Calculated properties

| Formula | Symmetry | System | Method | Result | measured |
|---|---|---|---|---|---|
| ordered Sn0.2Ge0.8Se0.8Te0.2 | R3m, No. 160 | - | DFT (LDA) | calculated direct band gap 0.445 eV | - |
| TeS2 | C2 | +1.2% biaxial strain in the (100) plane | HSE06+D3(BJ) | calculated direct band gap 2.111 eV | - |
| ordered In0.2Al0.8P0.2As0.8 | R3m, No. 160 | +2% equibiaxial strain in (0001) | GW (G₀W₀@r2SCAN) | calculated direct band gap 1.803 eV | - |
| Ca1 Li2 Na2 P2 | R-3m, No. 166 | - | DD-RSH-CAM+SOC | calculated direct band gap 2.231 eV | - |
| ordered Ga0.25Al0.25In0.5Sb0.25As0.75 | Pmm2, No. 25 | - | r2SCAN+D3(BJ) | calculated direct band gap 0.575 eV | - |
| Hg2 Mg1 Se1 Te2 | Imm2, No. 44 | at 3 GPa | r2SCANh+SOC | calculated direct band gap 0.747 eV | - |
| Al1 B3 N4 | P-4m2, No. 115 | - | hybrid DFT (HSE06) | calculated direct band gap 4.902 eV | - |
| Be1 Hg2 Te4 Zn1 | Pmm2, No. 25 | - | r2SCAN0 | calculated direct band gap 2.130 eV | - |
| ordered Hg0.75Mg0.25Se | R3m, No. 160 | - | CAM-B3LYP | calculated direct band gap 2.815 eV | - |
| hexagonal ZnS | - | under +4.5% shear between [1-100] and [0001] | HISS | calculated direct band gap 3.913 eV; energy difference ΔE with respect to the unstrained lattice 3.904 meV atom⁻¹; shear stress 1.416 GPa | unstrained ZnS (2H, P63mc): band gap = 3.91 eV (2 K, gap at Gamma) |
| rhombohedral BaTiO3 | - | +2.25% [11-20] uniaxial strain, lateral dimensions fixed | Hartree-Fock | calculated direct band gap 13.08 eV | unstrained BaTiO3 (tetragonal, P4mm): smallest direct gap = 3.05 eV (single crystal, 298 K, from k^2 extrapolation, optical absorption edge) |
| Cu2 O2 Sr1 | I4_1/amd, No. 141 | +1% equibiaxial strain in (001) | DFT-PBEsol | calculated direct band gap 1.793 eV | unstrained Cu2 O2 Sr1 (I41/amd): band gap = 3.3 eV (298 K) |
| CaGeTe2 | Pm | - | DFT (r2SCAN) | calculated direct band gap 1.204 eV | - |
| In3Ga5P2As6 | R3m | +1.6% biaxial strain in the (0001) plane, other dimensions held | CAM-B3LYP | calculated direct band gap 2.742 eV; energy difference ΔE with respect to the unstrained lattice 6.647 meV atom⁻¹; average in-plane normal stress (+ tensile, − compressive) 2.657 GPa | - |
| Be1 S1 Se4 Zn4 | R3m, No. 160 | - | DFT (LDA) | calculated direct band gap 1.474 eV | - |
| I1 Sb1 Zn1 | Cmcm, No. 63 | - | r2SCAN+D3(BJ) | calculated direct band gap 0.809 eV | - |
| AlN | F-43m | +3% uniaxial strain along [001] | DFT-PBEsol | calculated direct band gap 3.917 eV | AlN (F-43m): smallest direct gap = 5.93 eV (film, spectroscopic ellipsometry) |
| Nb1 O4 Y1 | F-43m, No. 216 | - | hybrid DFT (HSE06) | calculated direct band gap 6.122 eV | Nb1 O4 Y1 (C2/c): optical gap = 4.1 eV (absorbance spectrum) |
| Cd1 O3 Sr2 | Imm2, No. 44 | +0.8% equibiaxial strain in (001) | DFT-PBEsol | calculated direct band gap 1.689 eV | - |
| ordered Mg0.25Cd0.25Zn0.5Se | P-42m, No. 111 | - | DFT (LDA) | calculated direct band gap 1.090 eV | - |
| ordered CdS0.2Se0.2Te0.6 | R3m, No. 160 | using the Hg5SSeTe3 cell parameters | HISS | calculated direct band gap 1.338 eV | - |
| Al5 In1 P6 | P3m1, No. 156 | - | hybrid DFT (HSE06) | calculated direct band gap 2.488 eV; hole effective mass mh* harmonically averaged over directions 0.402 mₑ | - |
| ordered In0.6Al0.4P | I-4m2, No. 119 | (001) plane strained biaxially by +2%, remaining dimensions unchanged | HISS | calculated direct band gap 2.303 eV | In0.6Al0.4P (alloy, P63mc): band gap = 2.23 eV (nanostructure, 300 K, photoluminescence) |
| Cu1 Se3 Sr1 Y1 | P2_1/m, No. 11 | - | hybrid DFT (HSE06) | calculated direct band gap 1.546 eV | - |